{"compound": "tetragonal germanium dioxide", "system": "+2.4% strain applied along the [110] axis", "method": "rigid-ion Morse (force field)", "volume [Å³/atom]": 10, "lab value": "unstrained GeO2 (P42/mnm): volume = 9.26 Å³/atom (diffraction)"}
{"compound": "Ga4AlP2Sb3", "space_group": "Cm", "method": "GGA-PBEsol", "hole mass (harmonic mean over directions) [m_e]": 0.106}
{"compound": "C4Cr2SiV", "space_group": "P3m1", "method": "AM05", "volume [Å³/atom]": 10}
{"compound": "Au2BrI", "space_group": "P-421m", "system": "-1% uniaxial strain along [110]", "method": "evGW0@r²SCAN", "calculated smallest direct gap [eV]": 2.640}
{"compound": "W2IrNi", "space_group": "Pmm2", "system": "+3% uniaxial strain along [100], other dimensions held", "method": "r²SCAN", "density of states within about 0.2 eV of the Fermi level [states/eV per atom]": 0.632, "mean Fermi velocity [10⁵ m/s]": 4.269, "energy relative to the unstrained cell [meV/atom]": 21.05, "uniaxial stress, positive in tension [GPa]": 15.29}
{"compound": "BaNi2Pt3", "space_group": "P6/mmm", "method": "HSE", "calculated band gap [eV]": 0.0}
{"compound": "SSe3Sn4", "space_group": "R-3m", "system": "-1.2% strain applied along the [1-100] axis", "method": "r²SCAN", "calculated band gap [eV]": 0.0, "lab value": "unstrained SSe3Sn4 (alloy, Pnma): band gap = 0.94 eV (300 K)"}
{"compound": "alpha-diplatinum silicide", "system": "+2.4% (100) biaxial strain", "method": "PET-OMAD-S (machine-learned potential)", "volume [Å³/atom]": 15, "lab value": "unstrained Pt2Si (I4/mmm): volume = 15.49 Å³/atom (diffraction)"}